Calculated properties

Compound & Space group & Case & experiment & Theory & Remark & Result \\
\hline
TlSe-type InGaSe2 & I4/mcm & +1.2% biaxial strain in the (001) plane & - & PET-OMat-S (machine-learned potential) & - & strain energy 1.058 meV per atom; direction-averaged in-plane stress σ$_{ip}$ (positive for tension) 0.513 GPa \\
TiNAt & Pmmn & - & - & HSE06+D3(BJ) & - & ΔH$_f$ -1.36 eV per atom \\
ordered MgS₀.₂Se₀.₂Te₀.₆ & R3m & - & - & DFT (LDA) & - & effective mass of electrons 0.21 m_e \\
TiIr & P4/mmm & +0.8% uniaxial strain along [110] & unstrained TiIr (P4/mmm): volume 14.74 Å³/atom (diffraction) & HSEsol & - & V/N 14.5 A^3/atom \\
HfZrSTeSe2 & Pm & -2.25% biaxial strain in the (100) plane, other dimensions held & - & SCAN+rVV10 & - & average DOS within approximately ±0.2 eV of the Fermi level 0.114 states/eV per atom \\
InSc$_2$N & R-3m & - & - & DFT-PBEsol & - & V/N 16.7 A^3/atom \\
Rb2TiBr4I2 & C2/m & - & - & DFT (r2SCAN) & - & V/N 36.2 A^3/atom \\
Co$_8$MoV & P4/m & - & - & DFT-PBEsol & - & polycrystalline transverse sound velocity 3.476 km/s; Debye temperature from elastic wave velocities 521.5 K \\
NiRh$_5$ & Cmmm & - & - & SevenNet-0 (machine-learned potential) & - & frequency of the lowest Γ-point optical mode (negative values denote imaginary frequencies) 118.9 cm^-1 \\
NaSrPbNbO6 & F-43m & - & - & mBJ & - & effective mass of electrons 0.30 m_e \\
Hf3ZrS8 & R-3m & on the lattice of Hf3VS8 & - & HSE06+D3(BJ) & - & theoretical energy band gap 1.22 eV \\
PtLaSbO$_6$ & P312 & - & - & LAK & doubtful: it includes the strain energy of another functional's geometry & ΔH$_f$ -2.11 eV per atom \\
Sb2O3 & P21/m & - & Sb2O3 (valentinite): refractive index 2.35 (at 589 nm, orthorhombic) & HSE06+BSE & - & lowest direct exciton binding energy 0.525 eV; optical gap (lowest bright exciton) 3.417 eV; BSE refractive index at 589 nm 2.400 \\
BiTi$_2$Zr$_2$Sb & I4mm & - & - & hybrid DFT (HSE06) & - & V/N 20.9 A^3/atom \\
NaS$_2$TaO$_7$ & Cmcm & - & - & GW (G₀W₀@PBE) & - & strong-absorption onset (α = 10 μm⁻¹) 5.727 eV; spectral reflectance at 589 nm 8.667 %; refractive index n (λ = 589 nm) 1.834; extinction coefficient at 589 nm 0.000; refractive index n (λ = 193 nm) 2.448; extinction coefficient at 193 nm 0.255 \\
orthorhombic Pb₄SSeTe₂ & Imma, #74 & sheared by +3% between the [010] and [001] axes & - & DFT-PBEsol & - & strain energy 1.382 meV per atom; shear stress 0.490 GPa \\
Al$_{10}$TiTa & R-3 & (11-20) in-plane biaxial strain of -0.5% & - & DFT (r2SCAN) & - & average DOS within approximately ±0.4 eV of the Fermi level 0.418 states/eV per atom; strain energy 0.612 meV per atom; direction-averaged in-plane stress σ$_{ip}$ (positive for tension) -1.231 GPa \\
ZrHf & P-6m2 & biaxially strained by +3% in the (0001) plane, cell otherwise fixed & - & DFT (LDA) & without LO-TO splitting & maximum zone-center phonon frequency (no LO-TO splitting) 128 cm^-1 \\
Ga$_2$CdAu$_2$La & P-3m1 & uniaxial [0001] strain of +1.5% & - & mBEEF & - & theoretical energy band gap 0.00 eV \\
Cd2HgMg2S4Se & C2 & C2 order with 50% unlike pairs & - & hybrid DFT (HSE06) & - & theoretical energy band gap 0.71 eV \\
Hf$_2$Si$_2$CGe$_3$ & Cmm2 & - & - & SOGGA & - & V/N 17.9 A^3/atom \\
CsAgCdSe2 & I-4m2 & - & - & WC & - & strong-absorption onset (α = 10 μm⁻¹) 2.516 eV; spectral reflectance at 589 nm 23.85 %; refractive index n (λ = 589 nm) 2.825; extinction coefficient at 589 nm 0.457; refractive index n (λ = 193 nm) 1.577; extinction coefficient at 193 nm 2.061 \\
NaAgCrO4 & I-4 & - & - & PET-MAD-S 1.6 (machine-learned potential) & without LO-TO splitting & maximum zone-center phonon frequency (no LO-TO splitting) 875 cm^-1 \\
VAg$_3$Sc$_3$Se$_8$ & R-3m & - & - & hybrid DFT (HSE06) & - & magnetic moment 0.12 μB/atom \\
Ga$_2$SbAs & Pmn2$_1$ & - & GaAs0.5Sb0.5 (alloy, F-43m): band gap 0.81 eV & hybrid DFT (HSE06) & - & theoretical energy band gap 0.47 eV \\
SnAg$_4$SiS$_6$ & Cm & +3% shear deformation between [100] and [010] & - & hybrid DFT (HSE06) & doubtful: the result may have an error that comes from the set-up or the analysis & longest S–neighbour distance in the first coordination sphere 2.609 Å \\
AlGaSTeSe & P1 & P1-ordered, unlike-pair fraction 36% & - & PET-OMAD-S (machine-learned potential) & - & V/N 25.7 A^3/atom \\
Al$_3$In$_4$P$_4$As$_3$ & R3m & - & - & hybrid DFT (HSE06) & - & theoretical direct gap E$_g$,dir 1.569 eV \\
BiBaTe$_2$F & C2/m & - & - & DFT (LDA) & doubtful: it includes the strain energy of another functional's geometry & ΔH$_f$ -1.62 eV per atom \\
1T-TaTe$_2$ & P-3m1 & - & - & rVV10 & - & ΔH$_f$ -0.23 eV per atom \\
TaFeTe$_3$ & P2$_1$/m & ferromagnetic order & - & r2SCAN+D3(BJ) & - & theoretical energy band gap 0.00 eV \\
CuAl2-type Cr$_2$B & - & (001) in-plane biaxial strain of -1% & - & DFT (LDA) & - & average DOS within approximately ±0.2 eV of the Fermi level 0.868 states/eV per atom \\